DFT results

Al4Te3 in R-3m
functional: GGA-PBE
volume: 24.9 Å³ per atom

vanadium aluminum carbide MAX phase, -1.2% axial strain in the [11-20] direction
functional: r²SCAN
volume: 11.7 Å³ per atom

TiH (titanium monohydride) in P4_2/mmc, 10 GPa
functional: MACE-MPA-0 (machine-learned potential)
volume: 9.3 Å³ per atom

SrTaNb2C6 in Cm, ε_biax = -1.2% in the (010) plane
functional: GGA-PBE
volume: 12.6 Å³ per atom

RbKTiCl6 in F-43m
functional: GGA-PBE
volume: 28.7 Å³ per atom

SnCSe4 in C2/m
functional: GGA-PBEsol
volume: 23.9 Å³ per atom

ZnSn3S4 in R-3m
functional: MACE-MPA-0 (machine-learned potential)
volume: 22.8 Å³ per atom

LaIn2BO6 in R32
functional: GGA-PBE
volume: 13.2 Å³ per atom

InAgTe2 in P-42_1m
functional: r²SCAN
volume: 29.1 Å³ per atom
experiment: InAgTe2 (I-42d): volume 33.02 Å³/atom (diffraction)

BiSmCuO4 in I4mm
functional: MACE-MPA-0 (machine-learned potential)
volume: 14.0 Å³ per atom

SrAl2HfO6 in R32, 16 GPa
functional: SevenNet-l3i5 (machine-learned potential)
volume: 9.6 Å³ per atom

WVN2 in P6_3/mmc
functional: GGA-PBE
volume: 9.4 Å³ per atom